[PBE+D3] seligmannite PbCuAsS3: computed minimum direct band gap = 0.78 eV [observed: band gap 1.31 eV (orthorhombic)]
[GLLB-SC] CuNb3O8 [P21/c], on the r2SCAN structure: computed minimum direct band gap = 2.25 eV [observed: smallest direct gap 1.45 eV (powder, optical absorption edge)]